Task: estimate the MACE-MPA-0 (machine-learned potential) result for MnPbSTe in R3m, no. 160 (remark: not the ground state; doubtful: it relaxed to a cell whose proportions differ from the given one's by over 8%; without LO-TO splitting).
Answer: highest zone-center phonon frequency 159 cm-1

Q: What does DFT-PBEsol give for hexagonal Lu2O3?
A: The volume is 13 Å³/atom.
In experiments on Lu2O3 (I213), the volume is 14.02 Å³/atom (diffraction).

Task: estimate the SevenNet-l3i5 (machine-learned potential) result for SnGe4Pb in C2 (remark: without LO-TO splitting).
Answer: highest zone-center phonon frequency 190 cm-1

Task: estimate the DFT-PBE result for hexagonal MnNiGe in P63/mmc.
Answer: lattice constant a 4.085 Å, lattice constant c 5.261 Å, density 8.134 g/cm³, mean distance to the nearest neighbour 2.449 Å, shortest distance from Ge to its first shell of neighbours 2.359 Å and longest distance from Ge to its first shell of neighbours 2.701 Å
Experimentally, it has a = 4.066, c = 5.391 Å (MnGeNi type, hexagonal).

Task: estimate the PBE+D3(BJ) result for W2Hf2S5Se3 in P3m1, no. 156.
Answer: density of states within about 0.4 eV of the Fermi level 0.219 states/eV per atom

Q: What does GFN1-xTB (tight binding) give for In3AlGa2P6 in P31m (-1% biaxial strain in the (0001) plane)?
A: The volume is 24 Å³/atom.

Task: estimate the DFT-PBE result for Cu3Au-type HfRh3.
Answer: density of states within about 0.2 eV of the Fermi level 0.900 states/eV per atom and mean Fermi velocity 4.215 10⁵ m/s

Task: estimate the MACE-MPA-0 (machine-learned potential) result for Sr2TiNbO6 in P4/mmm, no. 123.
Answer: bulk modulus 168 GPa

Task: estimate the MACE-MPA-0 (machine-learned potential) result for LuBiAl2O6 in Fm-3m, no. 225.
Answer: lowest optical phonon at the zone centre (negative if imaginary) -286.3 cm⁻¹

Q: What does DFT-PBEsol give for rutile VO2 in P42/mnm, no. 136 (+2.4% biaxial strain in the (110) plane, other dimensions held) (remark: doubtful)?
A: The energy relative to the unstrained cell is 21.16 meV/atom.

Q: What does MACE-MPA-0 (machine-learned potential) give for WCr3O8 in Cmmm (-0.8% biaxial strain in the (001) plane)?
A: The energy relative to the unstrained cell is 1.361 meV/atom and the mean in-plane stress, positive in tension is -2.572 GPa.

Task: estimate the DFT-r2SCAN result for WHfSi2O8 in Imm2, no. 44 (+1% biaxial strain in the (001) plane).
Answer: energy relative to the unstrained cell 2.562 meV/atom and mean in-plane stress, positive in tension 4.529 GPa

Task: estimate the DFT (LDA) result for Heusler Ni2MnSn (-1.6% biaxial strain in the (111) plane).
Answer: density of states within about 0.2 eV of the Fermi level 0.693 states/eV per atom, mean Fermi velocity 4.016 10⁵ m/s, spin polarisation near the Fermi level -30.87 %, largest spin moment on one atom 3.161 μB, energy relative to the unstrained cell 7.217 meV/atom and mean in-plane stress, positive in tension -5.526 GPa

Task: estimate the GFN1-xTB (tight binding) result for IrCo2NiSi8 in C2/m, no. 12 (remark: without LO-TO splitting).
Answer: highest zone-center phonon frequency 373 cm-1

Q: What does DFT-PBEsol give for Si2CGe in Cm, no. 8 (+3% uniaxial strain along [100])?
A: The calculated band gap is 0.0 eV.

Task: estimate the HSE06@PBE result for Cs2MoNaF6 in Fm-3m, no. 225 (+2.4% biaxial strain in the (111) plane, other dimensions held).
Answer: largest spin moment on one atom 2.465 μB

Q: What does DFT-PBE give for YGaO3 in P3m1, no. 156?
A: The elastic Debye temperature is 398.7 K.

Q: What does PBE+U give for K3V3O8 in P-3m1?
A: The formation energy is -2.4 eV/atom.

Task: estimate the DFT-r2SCAN result for tiemannite (HgSe) (+1.2% biaxial strain in the (111) plane) (remark: without LO-TO splitting).
Answer: highest zone-center phonon frequency 112 cm-1
As measured, unstrained HgSe (F-43m) has a highest zone-centre phonon of 132 cm⁻¹ (far-infrared reflectivity).

Q: What does SevenNet-l3i5 (machine-learned potential) give for Ba2SrZr3O9 in Amm2, no. 38?
A: The volume is 15 Å³/atom.

Task: estimate the rev-vdW-DF2 result for MoSeTe in P-3m1, no. 164.
Answer: calculated band gap 0.4 eV

Task: estimate the DFT-PBE result for LiMnPO4 in I-4, no. 82.
Answer: calculated band gap 2.7 eV

Task: estimate the AM05 result for LiTl in Fd-3m, no. 227 (on the lattice of LiCd).
Answer: density of states within about 0.2 eV of the Fermi level 0.208 states/eV per atom, elastic constant C11 66.10 GPa, elastic constant C12 74.30 GPa and elastic constant C44 27.00 GPa

Q: What does DFT-PBEsol give for ZrVMo2 in P2/m, no. 10?
A: The lowest optical phonon at the zone centre (negative if imaginary) is 143.2 cm⁻¹.